DFT results

## Cd2Sn2AsP3 [Fmm2, orthorhombic]
HSE results
remark: doubtful: it includes the strain energy of another functional's geometry
ΔH_f: -0.1 eV atom⁻¹

## InSbSe [Cm], Te substituting for Se (site 2 of 2), 1 in 12
PBEsol+D3(BJ) results
remark: doubtful: it includes the strain energy of another functional's geometry
substitution energy: 0.5 eV

## CrRh [P4/mmm, tetragonal]
r2SCAN+SOC results
average DOS within approximately ±0.2 eV of the Fermi level: 0.791 states/eV per atom

## B2 IrAl [Pm-3m], Ni substituting for Ir, 1 in 16
SCAN results
remark: doubtful
average DOS within approximately ±0.4 eV of the Fermi level: 0.272 states/eV per atom

## TiNb2Mo3 [P4/mmm, tetragonal], substitutional Hf on the Nb site, 1 in 8
BEEF-vdW results
average DOS within approximately ±0.4 eV of the Fermi level: 1.156 states/eV per atom

## Pt2In3 [P-3m1, trigonal]
HISS results
average DOS within approximately ±0.4 eV of the Fermi level: 0.199 states/eV per atom

## Zr4NbN5 [R-3m, rhombohedral], neutral interstitial H atom, 30-atom cell, from the pure elements
GGA-PBEsol results
energy of formation: 1.3 eV

## CrPd5P [P4/mmm]
GGA-PBEsol results
average DOS within approximately ±0.4 eV of the Fermi level: 0.701 states/eV per atom
spin polarization near the Fermi level: 72.30 %
maximum local spin moment: 3.188 μ_B

## CaGa4O7 [C2/c, monoclinic], substitutional Mo on the Ga site (site 2 of 2), 1 in 16
GGA-PBEsol results
remark: doubtful
substitution energy: 3.3 eV

## La4Sn3 [I-43d, cubic], substitutional Al on the Sn site, 1 in 12
BEEF-vdW results
average DOS within approximately ±0.4 eV of the Fermi level: 0.777 states/eV per atom

## Ca2Rh [I4/mcm, tetragonal], neutral Ca vacancy, 24-atom cell
HISS results
average DOS within approximately ±0.4 eV of the Fermi level: 0.431 states/eV per atom

## ordered Rb0.8K0.2F(100) slab [I4/mmm, tetragonal], 3.9 Å film
HSE results
theoretical minimum direct band gap: 6.280 eV

## ordered MoS0.6Se1.4 [Cm, monoclinic], isolated sheet, 1 layer
HISS+SOC results
remark: doubtful
EA: 4.1 eV

## YScAlN3 [P3m1, trigonal], substitutional Si on the Al site (site 1 of 2), 1 in 8
r²SCAN results
unit-cell edge length a: 3.173 angstrom
cell parameter along the c axis: 15.62 angstrom
average of the 6 shortest interatomic distances from the doping site: 2.051 angstrom
change in average atomic volume: -0.553 %

## HfCrP(001) slab [Pnma, orthorhombic], 11.2 Å film
PBEsol+SOC results
average DOS within approximately ±0.2 eV of the Fermi level: 0.761 states/eV per atom
maximum local spin moment: 0.686 μ_B
maximum absolute site-resolved orbital moment m_orb: 0.002 μ_B

## post-perovskite CaIrO3, substitutional Al on the Ir site, 1 in 6
HSE results
average DOS within approximately ±0.4 eV of the Fermi level: 0.202 states/eV per atom

## Au4Cu3(100) slab [I4/mmm, tetragonal], 4.4 Å film
HSE results
remark: doubtful
average DOS within approximately ±0.2 eV of the Fermi level: 0.260 states/eV per atom

## Ag3VS3Se [R3m, rhombohedral], neutral Ag self-interstitial, 32-atom cell
DD-RSH-CAM results
remark: doubtful
theoretical largest eigenvalue gap in the neighborhood of the Fermi level: 2.134 eV

## K2Al2SeSTe2 [C2, monoclinic]
PET-OMAD-S (machine-learned potential) results
ΔH_f: -0.9 eV atom⁻¹

## NbVSi [Pnma, orthorhombic]
HSE results
remark: doubtful: it includes the strain energy of another functional's geometry
ΔH_f: -0.8 eV atom⁻¹

## NaAu3TiTe4 [P-43m, cubic], substitutional Se on the Te site, 1 in 16
GGA-PBEsol results
substitution energy: -0.4 eV

## Ti2CSb(10-10) slab [P63/mmc, hexagonal], 13.9 Å film
r²SCAN results
vacuum work function: 3.3 eV

## Y8CP3Se3 [R-3m, rhombohedral], neutral interstitial He atom, 30-atom cell, from the pure elements
r²SCAN results
energy of formation: 0.8 eV

## Rb2P2MnS6 [P21/c, monoclinic]
GAM results
remark: doubtful: it includes the strain energy of another functional's geometry
ΔH_f: -0.8 eV atom⁻¹

## TaNbCo3Cu [Amm2, orthorhombic], substitutional W on the Ta site, 1 in 6
r²SCAN results
average DOS within approximately ±0.4 eV of the Fermi level: 1.231 states/eV per atom

## Zr2Cu [I4/mmm]
GGA-PBEsol results
volume per atom: 19 Å³/atom
measured: volume = 19.33 Å³/atom (diffraction)

## Mg3Lu4Co2 [P2/m, monoclinic]
AM05 results
average DOS within approximately ±0.4 eV of the Fermi level: 0.865 states/eV per atom

## ordered Ta1.5Nb0.5Mo(110) slab [P4/mmm, tetragonal], 6.8 Å film
vdW-DF-cx results
vacuum work function: 4.3 eV

## HCrO2 [Pc]
GGA-PBEsol results
maximum local spin moment: 2.393 μ_B

## Ga2AlAsSb2 [P2, monoclinic], substitutional Sn on the Sb site (site 3 of 3), 1 in 8
LDA results
remark: doubtful: it includes the strain energy of another functional's geometry
substitution energy: 0.6 eV

## CuFeCoGe2 [Pmma]
HSE results
bulk modulus: 189 GPa

## NbOBr2 [P-1], sheet, 2 layers
LDA results
CBM effective mass: 0.63 m_0